DFT results

## ordered AlP₀.₅Sb₀.₅ (space group R3m, no. 160), -0.8% biaxial strain parallel to (0001)
DFT (PBE) results
lowest optical phonon frequency at Γ (imaginary shown as negative): 76.90 cm⁻¹

## CsRbO (space group F4̄3m, no. 216), -1% biaxial strain parallel to (001)
DFT (PBE) results
computed Eg: 1.49 eV

## Fe₇Ge₄ (space group P6̄m2, no. 187), -0.5% biaxial strain parallel to (112̄0)
CHGNet 0.3.0 (machine-learned potential) results
volume: 12.9 Å^3/atom

## BeCdZnTe3 (space group P3m1)
DFT (PBE) results
crystallographic density Dx: 5.377 g/cm3
mean nearest-neighbor separation: 2.597 Å
length of lattice vector a: 4.339 Å
c lattice constant: 10.79 Å
mean distance between the beryllium site and the 4 closest atoms: 2.564 Å

## ordered In₀.₅Al₁.₅O₃ (space group Cm, no. 8), +2.4% biaxial strain parallel to (010)
r2SCAN meta-GGA results
computed minimum direct energy gap: 3.946 eV

## RbInZr2O6 (space group I-42m), at 6 GPa
revPBE results
computed Eg: 1.69 eV

## SrPbZrTiO₆ (space group F4̄3m, no. 216), +1.2% biaxial strain parallel to (001)
PET-OMat-S+D3(BJ) (machine-learned potential) results
strain energy Es: 4.003 meV per atom
direction-averaged in-plane stress σip (positive for tension): 3.941 GPa

## ordered W₀.₇₅Mo₀.₂₅S₂ (space group P6̄m2, no. 187)
GFN1-xTB (tight binding) results
conduction-band effective mass: 0.89 m₀

## wurtzite InN
GFN1-xTB (tight binding) results
volume: 17.4 Å^3/atom
expt.: volume = 15.39 Å³/atom (diffraction)

## CoPt₂NiSi₄ (space group Pm, no. 6), -3% axial strain in the [001] direction
revPBE results
density of states N(E) averaged over approximately EF ± 0.2 eV: 0.259 states/eV per atom

## BP (space group P6̄m2, no. 187), +1% biaxial strain parallel to (0001)
DFT-LDA results
strain energy Es: 5.006 meV per atom
direction-averaged in-plane stress σip (positive for tension): 5.221 GPa

## TiMoS₄ (space group P2/m, no. 10)
PBE+D3(BJ) results
crystallographic density Dx: 4.230 g/cm3
mean nearest-neighbor separation: 2.404 Å
length of lattice vector a: 5.603 Å
cell length b: 3.241 Å
c lattice constant: 6.177 Å
interaxial angle β in the conventional cell: 107.8 deg

## Al₃SbAs₂ (space group P3m1, no. 156), sheared by +2.25% between the [112̄0] and [11̄00] axes
r2SCAN meta-GGA results
strain energy Es: 1.708 meV per atom
τ: 0.973 GPa

## CsInP2S6 (space group Imm2)
PET-OMat-S+D3(BJ) (machine-learned potential) results
bulk modulus B: 13 GPa

## SrSc₂Si₂ (space group P4mm, no. 99)
PET-OMat-S (machine-learned potential) results
volume: 31.8 Å^3/atom

## beta-GaS (space group P63/mmc), +4.5% biaxial strain in the (0001) plane
PBE+D3 results
strain energy Es: 31.71 meV per atom
direction-averaged in-plane stress σip (positive for tension): 4.867 GPa

## HfNb₃Se₈ (space group Cmmm, no. 65)
MACE-MPA-0 (machine-learned potential) results
volume: 24.5 Å^3/atom

## Hf₅C₂N₃ (space group I4/mmm, no. 139)
PET-OMat-S (machine-learned potential) results
shear modulus (VRH average): 160.1 GPa
E_VRH: 393.6 GPa
c11: 448.9 GPa
c12: 172.4 GPa
c13: 108.3 GPa
c33: 503.7 GPa

## Hf₅CN₄ (space group R3̄m, no. 166)
DFT (PBEsol) results
length of lattice vector a: 3.201 Å
c lattice constant: 39.08 Å
crystallographic density Dx: 13.80 g/cm3
mean nearest-neighbor separation: 2.251 Å
smallest first-neighbour distance of carbon: 2.257 Å
longest C bond length in the first coordination shell: 2.257 Å

## cubic GaSb, +1.5% biaxial strain parallel to (110)
DFT (PBE) results
strain energy Es: 3.741 meV per atom
direction-averaged in-plane stress σip (positive for tension): 1.410 GPa

## 24R-SiC, +3% equibiaxial strain in (0001), other strain components zero
DFT (PBEsol) results
conduction-band effective mass: 0.41 m₀
expt.: unstrained SiC (α, P63mc): electron mass = 0.6 m_e (averaged effective mass)

## MgZn₂O₃ (space group Imm2, no. 44), external pressure of 15 GPa
DFT (PBE) results
remark: doubtful
hole effective mass mh* harmonically averaged over directions: 0.730 m₀

## ordered Hf₀.₂₅Zr₀.₅Ti₀.₂₅Se₂ (space group R3m, no. 160)
DFT (PBEsol) results
length of lattice vector a: 4.906 Å
c lattice constant: 35.65 Å
crystallographic density Dx: 6.976 g/cm3
mean nearest-neighbor separation: 2.634 Å
smallest first-neighbour distance of selenium: 2.518 Å
longest Se bond length in the first coordination shell: 2.927 Å

## LiAgP₂S₆ (space group C2, no. 5), -1.5% equibiaxial strain in (010), other strain components zero
PW91 results
hole effective mass mh* harmonically averaged over directions: 0.961 m₀

## ordered Cd₀.₂₅Zn₀.₇₅F₂ (space group C2/m, no. 12)
revPBE+D3(BJ) results
hole effective mass mh* harmonically averaged over directions: 2.175 m₀

## CoVFeSi₂ (space group Pbcm, no. 57)
DFT (PBE) results
magnetic moment: 0.40 μB per atom

## SnMgSiGeN₄ (space group Cm, no. 8), +2% equibiaxial strain in (001), other strain components zero
DFT-LDA results
remark: doubtful
hole effective mass mh* harmonically averaged over directions: 0.653 m₀

## ordered Sn₀.₁₂₅Si₀.₈₇₅ (space group P4̄3m, no. 215), in the Si₇Ge lattice
GFN1-xTB (tight binding) results
shear modulus (VRH average): 38.24 GPa
E_VRH: 101.8 GPa
c11: 138.5 GPa
c12: 80.75 GPa
c44: 46.14 GPa
VRH Poisson's ratio: 0.330

## TiO2 (space group P3121), +1% uniaxial strain along [11-20]
DFT (PBE) results
conduction-band effective mass: 1.19 m₀
expt.: unstrained TiO2 (anatase, I41/amd): electron mass = 1 m_e (approximate)

## Li₂PbPAs (space group P4mm, no. 99)
DFT-LDA results
volume: 20.6 Å^3/atom

## Cu₂NiAl (space group Fm3̄m, no. 225)
MACE-MPA-0 (machine-learned potential) results
formation energy: -0.23 eV atom⁻¹

## Ga2ScAlO6 (space group R3)
DFT (PBE) results
formation energy: -2.51 eV atom⁻¹